First-principles data

| formula | symmetry | case | theory | remark | E_form [eV/atom] | experiment |
|---|---|---|---|---|---|---|
| LiNbO3 (lithium niobate) | C2/m | - | PBEsol | - | -2.61 | LiNbO3 (rhombohedral, R3c): formation enthalpy -1342 kJ/mol (powder, 298 K, oxide melt solution calorimetry with thermochemical cycle) |
| cubic nickel rhodite | - | - | LDA | not the ground state; doubtful: it includes the strain energy of another functional's geometry | -1.03 | - |
| ordered InSb0.5As0.5 | P-4m2 | - | PBE | - | -0.16 | - |
| WVMo2Te8 | P3m1 | - | r2SCAN | doubtful: it includes the strain energy of another functional's geometry | -0.27 | - |
| ReSTe | P6_3mc | - | PBEsol | doubtful: it includes the strain energy of another functional's geometry | -0.10 | - |
| AuHg3 | Pm-3n | - | r2SCAN | - | 0.10 | - |
| Ni21B6Pb2 | Fm-3m | - | PBE | - | -0.18 | - |
| Zr2WHfSi4 | Pm | - | LDA | - | -0.70 | - |
| PtPd2NiSi4 | Pm | - | SevenNet-0 (machine-learned potential) | - | -0.56 | - |
| Sr2HfNbO6 | P4/mmm | - | PBEsol | - | -3.20 | - |
| WTiSSe3 | P3m1 | - | PBE+D3(BJ) | - | -0.84 | - |
| ordered Sr0.5Ca0.5F2 | R-3m | - | PET-MAD-S 1.6+D3(BJ) (machine-learned potential) | - | -4.30 | - |
| ordered SnZr0.5Ti0.5O3 | P4mm | - | PBEsol | doubtful: it includes the strain energy of another functional's geometry | -2.41 | - |
| Y2InN3 | P-3m1 | - | PET-OMat-S (machine-learned potential) | - | -1.11 | - |
| TiNbO4 | Pmn21 | - | MACE-MPA-0 (machine-learned potential) | - | -2.89 | - |
| YPdSn | F-43m | - | PBEsol | - | -0.89 | - |
| Pb3HfTi2O9 | Pm | - | r2SCAN | doubtful: it includes the strain energy of another functional's geometry | -2.66 | - |
| Er2Fe2Sn | P4/mbm | - | PBE | - | -0.24 | - |
| Li2SbTaO6 | R3 | - | PBE | - | -2.15 | - |
| ZrP5 | Cmcm | - | PET-OMAD-S (machine-learned potential) | doubtful: it includes the strain energy of another functional's geometry | -0.51 | - |
| GeSSe | - | two-dimensional crystal | PBE | - | -0.13 | - |
| ScGaSi2O7 | C2 | - | PBEsol | - | -2.83 | - |
| CdSnGe2O4 | Cm | - | r²SCAN+rVV10 | doubtful: it includes the strain energy of another functional's geometry | -1.19 | - |
| IrAgCu2 | P2/m | - | PET-OMat-S (machine-learned potential) | - | 0.22 | - |